DFT results

SevenNet-l3i5 (machine-learned potential) gives AuGaAl [F-43m] a polycrystalline shear modulus in the Voigt-Reuss-Hill approximation of 9.75 GPa, a VRH-averaged elastic modulus E of 28.15 GPa, a second-order elastic constant C11 of 95.61 GPa, a second-order elastic constant C12 of 77.62 GPa, a second-order elastic constant C44 of 10.28 GPa and a Poisson's ratio (Voigt–Reuss–Hill average) of 0.444.

r2SCAN meta-GGA predicts that TiBiSc₂O₆ [R32] (6 GPa) has a maximum atom-resolved spin moment of 0.474 μ_B.

PBEsol+D3 gives 2H-zinc sulfide a cell volume per atom of 18.7 Å^3/atom. As measured, it has a volume of 19.81 Å³/atom (diffraction).

DFT-LDA predicts that Hg₃SeTe₂ [C222₁] (remark: doubtful: it includes the strain energy of another functional's geometry) has a formation energy per atom of -0.16 eV/atom.

r2SCAN meta-GGA gives KPbCl3 [Pm-3m] a theoretical smallest direct gap of 2.267 eV.

PET-OMAD-S (machine-learned potential) predicts that a sheet of Ca2CuO2Br2 has a lowest optical phonon frequency at Γ (imaginary shown as negative) of 55.67 cm^-1.

DFT (PBEsol) gives CdZnSi₂O₆ [R3] a theoretical smallest direct gap of 3.151 eV.

DFT (PBEsol) predicts that RbScTiO₄ [I4mm] (remark: doubtful) has an electron effective mass of 1.25 m_0.